First-principles data

* GeS2 (I-42d): DD-RSH-CAM calculated largest Eg near the Fermi energy 4.338 eV, calculated E_LUMO − E_HOMO 4.338 eV [observed: GeS2 (amorphous): optical gap = 3.2 eV (298 K, approximate)]
* AgCu2PS4 (Pmn21), Pd substituting for Cu, 25% Pd: hybrid DFT (HSE06) (remark: doubtful) calculated largest Eg near the Fermi energy 1.159 eV
* InSiTe₃, neutral Te monovacancy (VTe) in a sheet, calculated in a cell of 30 atoms: HSEsol calculated largest Eg near the Fermi energy 1.399 eV, calculated E_LUMO − E_HOMO 1.399 eV
* alpha-Cu3V2O8 (P-1), Br substituting for O (site 2 of 4), 1 in 16: B3LYP (remark: doubtful) calculated largest Eg near the Fermi energy 1.187 eV [observed: undoped Cu3V2O8 (P-1): band gap = 2.18 eV (powder, diffuse reflectance)]
* Sn₃PtS₄Se₄ (P3m1): DFT (r2SCAN) calculated largest Eg near the Fermi energy 0.697 eV, calculated E_LUMO − E_HOMO 0.697 eV
* strontium tungstate (C2/c), Ge incorporated on the W sublattice (GeW), 1 out of 4: DFT (PBEsol) calculated largest Eg near the Fermi energy 3.801 eV, calculated E_LUMO − E_HOMO 0.052 eV
* Y₂ScN₃ (Cmc2₁), Cd incorporated on the Sc sublattice (CdSc), 25% Cd substitution: hybrid DFT (HSE06) (remark: doubtful: the moment doesn't fit the electron count, so bands are partly filled on this k-mesh) calculated largest Eg near the Fermi energy 1.783 eV, calculated E_LUMO − E_HOMO 0.000 eV, total magnetic moment per cell 0.750 Bohr magnetons, largest local magnetic moment (spin contribution) 0.172 Bohr magnetons
* silver dichromate (P-1): DD-r2SCANH calculated largest Eg near the Fermi energy 2.676 eV, calculated E_LUMO − E_HOMO 2.676 eV
* Cs₃MnF₇ (P4/mbm), Sr incorporated on the Cs sublattice (SrCs) (10-fold site), 1 out of 12: PBE0 calculated largest Eg near the Fermi energy 2.743 eV, calculated E_LUMO − E_HOMO 0.688 eV, total magnetic moment per cell 13 Bohr magnetons, largest local magnetic moment (spin contribution) 3.098 Bohr magnetons
* WMo3Se6Te2 (Imm2): r2SCAN+rVV10 calculated largest Eg near the Fermi energy 0.848 eV, calculated E_LUMO − E_HOMO 0.848 eV
* TaNbO₅ (C2), Cl incorporated on the O sublattice (ClO) (site 1 of 6), 1 out of 20: DFT-LDA calculated largest Eg near the Fermi energy 2.604 eV, calculated E_LUMO − E_HOMO 0.000 eV
* SnZrS₃ (Pnma), Pb incorporated on the Zr sublattice (PbZr), 1 out of 8: hybrid DFT (HSE06) (remark: doubtful) calculated largest Eg near the Fermi energy 0.652 eV [observed: undoped SnZrS3 (Pnma): band gap = 1.21 eV (powder, optical measurement)]
* LiSr2AgO4 (P4/mmm): DFT-LDA calculated largest Eg near the Fermi energy 0.762 eV, calculated E_LUMO − E_HOMO 0.762 eV
* zinc-blende ZnS (F-43m), Pd substituting for Zn, 1 in 16: DFT (r2SCAN) calculated largest Eg near the Fermi energy 1.730 eV, calculated E_LUMO − E_HOMO 0.000 eV [observed: undoped ZnS (zincblende, F-43m): band gap = 3.68 eV (300 K)]
* KBaVF6 (P3m1), neutral K interstitial, 27-atom cell: HISS (remark: doubtful) calculated largest Eg near the Fermi energy 3.418 eV
* ScSbSe2Te (P1): HSE06+D3(BJ) calculated largest Eg near the Fermi energy 1.212 eV, calculated E_LUMO − E_HOMO 1.212 eV
* mullite-type Bi₂Al₄O₉, Ru incorporated on the Bi sublattice (RuBi), 1 out of 4: DFT (PBEsol) (remark: doubtful) calculated largest Eg near the Fermi energy 0.661 eV
* HfGeSi2O8 (Cmm2): TM calculated largest Eg near the Fermi energy 2.979 eV, calculated E_LUMO − E_HOMO 2.979 eV
* CdZn₂S₂Te (Imm2): hybrid DFT (HSE06) calculated largest Eg near the Fermi energy 1.502 eV, calculated E_LUMO − E_HOMO 1.502 eV
* Ba₄SeTe₃ (Pmmm), S incorporated on the Te sublattice (STe) (site 2 of 2), 1 out of 12: hybrid DFT (HSE06) calculated largest Eg near the Fermi energy 2.375 eV, calculated E_LUMO − E_HOMO 2.375 eV
* Mo₂Se₃Te, 2D form: hybrid DFT (HSE06) calculated largest Eg near the Fermi energy 1.820 eV, calculated E_LUMO − E_HOMO 1.820 eV
* chalcopyrite-type zinc silicon phosphide, Pb incorporated on the Si sublattice (PbSi), 10% Pb substitution: GW (G0W0 from PBEsol) calculated largest Eg near the Fermi energy 1.836 eV, calculated E_LUMO − E_HOMO 1.836 eV [observed: undoped ZnSiP2 (I-42d): band gap = 2.07 eV (experimental pseudodirect gap quoted from Landolt-Börnstein)]
* Ga₂AsSb (P1), Ge incorporated on the Ga sublattice (GeGa) (site 8 of 8), 1 out of 16: hybrid DFT (HSE06) calculated largest Eg near the Fermi energy 0.498 eV, calculated E_LUMO − E_HOMO 0.000 eV [observed: undoped GaAs0.5Sb0.5 (alloy, F-43m): band gap = 0.81 eV]
* alpha-AgGaO2 (R-3m), Au substituting for Ga, 1 in 7: hybrid DFT (HSE06) calculated largest Eg near the Fermi energy 1.687 eV, calculated E_LUMO − E_HOMO 1.687 eV, total magnetic moment per cell 2 Bohr magnetons, largest local magnetic moment (spin contribution) 0.887 Bohr magnetons [observed: undoped AgGaO2 (R-3m): optical gap = 2.4 eV (powder, optical onset)]
* Mg2BeCd3Te6 (P3m1): hybrid DFT (HSE06) calculated largest Eg near the Fermi energy 1.999 eV, calculated E_LUMO − E_HOMO 1.999 eV
* strontium metasilicate (Pm-3m), Gd incorporated on the Sr sublattice (GdSr), 1 out of 8: DFT (r2SCAN) calculated largest Eg near the Fermi energy 3.489 eV, calculated E_LUMO − E_HOMO 0.000 eV
* Ba₂LaRuO₆ (R-3), Sn incorporated on the Ru sublattice (SnRu), 1 out of 4: r2SCANh (remark: not the ground state) calculated largest Eg near the Fermi energy 1.629 eV, calculated E_LUMO − E_HOMO 0.000 eV, total magnetic moment per cell 8 Bohr magnetons, largest local magnetic moment (spin contribution) 1.695 Bohr magnetons
* Ta₂VO₆ (C2/m): HISS calculated largest Eg near the Fermi energy 3.587 eV, calculated E_LUMO − E_HOMO 3.587 eV, largest local magnetic moment (spin contribution) 2.472 Bohr magnetons
* Na₂MnGeO₄ (Pc), neutral Mn monovacancy (VMn), calculated in a cell of 32 atoms: DFT (PBEsol) calculated largest Eg near the Fermi energy 1.040 eV, calculated E_LUMO − E_HOMO 0.064 eV
* WMo₃S₄Te₄ (Cm), Sb incorporated on the Te sublattice (SbTe) (site 4 of 4), 1 out of 16: HSE06+D3(BJ) calculated largest Eg near the Fermi energy 0.667 eV, calculated E_LUMO − E_HOMO 0.000 eV
* rhombohedral double perovskite Ba₂BiTaO₆, Cl incorporated on the O sublattice (ClO), 1 out of 24: hybrid DFT (HSE06) calculated largest Eg near the Fermi energy 3.038 eV, calculated E_LUMO − E_HOMO 0.000 eV [observed: Ba2BiTaO6 (R-3): band gap = 3.2 eV (film, 40 nm, optical absorption)]
* Pb₂SnS₂Se (P-3m1): hybrid DFT (HSE06) calculated largest Eg near the Fermi energy 0.421 eV, calculated E_LUMO − E_HOMO 0.421 eV